Calculations on Fe2Pt5Ni3 (C2/m) (+1% uniaxial strain along [010]) with GGA-PBEsol yield a mean atomic volume of 13.1 Å3/atom.
Calculations on MgAg2GeTe4 (I-42m) with AM05 yield a mean atomic volume of 31.5 Å3/atom.
Calculations on Pb2CdSnTe4 (R3m) with HSE yield a mean atomic volume of 32.2 Å3/atom.
Calculations on RuPtAgAl (F-43m) with GGA-PBEsol yield a mean atomic volume of 14.9 Å3/atom.
With GGA-PBEsol, we obtain for La2NiHfO6 (R-3) (remark: not the ground state) a mean atomic volume of 12.6 Å3/atom.
With GAM, we obtain for Fe5CoNi (Cm) (-4.5% biaxial strain in the (100) plane) a mean atomic volume of 11.6 Å3/atom.
Calculations on Co2NiAl (Fm-3m) (-0.8% uniaxial strain along [111]) with MEAM (force field) yield a mean atomic volume of 11.2 Å3/atom.
Calculations on C12H12N2Te2 (P-1) (at 8 GPa) with HSE06+D3(BJ) yield a mean atomic volume of 8.5 Å3/atom. In experiments on C12H12N2Te2 (P-1) at ambient pressure, the volume is 11.63 Å³/atom (93 K, diffraction).
With r²SCAN+rVV10, we obtain for SnWS4 (R3m) a mean atomic volume of 20.4 Å3/atom.
With PET-MAD-S 1.6 (machine-learned potential), we obtain for MgLa2 (I4/mmm) a mean atomic volume of 32.7 Å3/atom.
With HSE, we obtain for In3TiCu2O6 (C2/m) (remark: doubtful) a mean atomic volume of 14.3 Å3/atom.
Calculations on Cs2MgSnP2 (P-4m2) with GGA-PBEsol yield a mean atomic volume of 41.7 Å3/atom.
Calculations on Cs2TiF2I4 (C2/m) with PET-MAD-S 1.6 (machine-learned potential) yield a mean atomic volume of 38.6 Å3/atom.
Calculations on Cu2ZnGeTe4 (Aem2) with SevenNet-l3i5 (machine-learned potential) yield a mean atomic volume of 28.3 Å3/atom.
With MACE-MPA-0 (machine-learned potential), we obtain for VC (P-6m2) a mean atomic volume of 9.4 Å3/atom. Measurements on VC (Fm-3m) find a volume of 9.14 Å³/atom (diffraction).
With r²SCAN, we obtain for Sc4BiSe3 (Pmmm) (-1.2% uniaxial strain along [010]) a mean atomic volume of 21.9 Å3/atom.
Calculations on ordered In0.25Al0.75Sb0.25As0.75 (P3m1) (+1% biaxial strain in the (0001) plane) with r²SCAN yield a mean atomic volume of 26.2 Å3/atom.
With LDA, we obtain for Ga3AlNP3 (Amm2) a mean atomic volume of 17.3 Å3/atom.
With PET-MAD-S 1.6 (machine-learned potential), we obtain for Mg3Zn2CdSe3Te3 (Cm) a mean atomic volume of 28.6 Å3/atom.
With GGA-PBEsol, we obtain for NiAgSn2 (P21/m) (-1.5% uniaxial strain along [010]) a mean atomic volume of 18.6 Å3/atom.
Calculations on CaBe2Ge2-type UCo2P2 with GGA-PBEsol yield a mean atomic volume of 13.3 Å3/atom.
With LDA+SOC, we obtain for Rn (Im-3m) (at 3 GPa) a mean atomic volume of 44.7 Å3/atom.
With r²SCAN, we obtain for TiVGe4 (F222) (+1.6% biaxial strain in the (001) plane) a mean atomic volume of 15.5 Å3/atom.
Calculations on HfWO5 (Pm) with r²SCAN yield a mean atomic volume of 13.6 Å3/atom.
With EAM (force field), we obtain for Co2PtFe8 (C2/m) a mean atomic volume of 11.5 Å3/atom.
With HSE, we obtain for CaHfPb2O6 (F-43m) a mean atomic volume of 14.2 Å3/atom.
Calculations on Ti4Fe2IrRh (P4/mmm) with GGA-PBEsol yield a mean atomic volume of 13.6 Å3/atom.
With SevenNet-l3i5 (machine-learned potential), we obtain for Ba2ScFeO6 (Fm-3m) a mean atomic volume of 13.6 Å3/atom.
With HSE, we obtain for ordered CaSn2Se1.5S1.5 (P2/m) a mean atomic volume of 25.9 Å3/atom.
With HSE06+D3, we obtain for Zr3PtS6Se2 (P3m1) a mean atomic volume of 23.1 Å3/atom.
With GGA-PBEsol, we obtain for TaNb2WC4 (R3m) (R3m order with 10% unlike pairs) a mean atomic volume of 10.8 Å3/atom.
Calculations on TaVCo2 (P21/m) (at 4 GPa) with GGA-PBEsol yield a mean atomic volume of 12.6 Å3/atom.